DFT results

Compound  Space group  experimental value  Theory  Remark  Mean atomic volume [Å³/atom]
Br$_4$CaLi$_2$  C2/m  -  HSE06  -  29.5
GaOSc$_2$Y  Cmcm  -  MACE-MPA-0 (machine-learned potential)  -  18.3
Ba$_2$SeSr$_2$Te$_3$  Cmmm  -  PBEsol  -  37.5
I$_6$PdRb$_2$  I4/m  I6PdRb2 (Fm-3m): volume 38.87 Å³/atom (diffraction)  PBEsol  doubtful: it relaxed to a cell whose proportions differ from the given one's by over 8%  37.2
AgBa$_4$CuO$_8$  Cmmm  -  PBEsol  -  15.1
Ag$_2$As$_2$CaLi$_2$  R-3m  -  PBEsol  -  18.1
NbSe  P-6m2  -  r2SCAN  -  17.8
As$_2$SSc$_6$Se  Pm  -  SG4  -  20.4
Cd$_3$MgPd$_{18}$Ta$_2$  I4mm  -  r2SCAN  -  15.6
ErNaO$_2$  R-3m  volume 13.72 Å³/atom (diffraction)  OFR2  -  13.3
Mg3TiRh4  R-3m  -  PET-OMAD-S (machine-learned potential)  -  14.4
CoGa$_3$La$_3$Sn$_2$  P-62m  -  r2SCAN  -  24.3
LaNa$_2$SbTe$_4$  P2/m  -  PBEsol  -  32.3
HfSn2GeO8  Cmmm  -  PBEsol  -  11.6
MgPt5Al2  I4/mmm  -  EAM (force field)  doubtful: it relaxed to a cell whose proportions differ from the given one's by over 8%  15.3
Au$_3$InSn  Pmmn  -  r2SCAN  -  21.4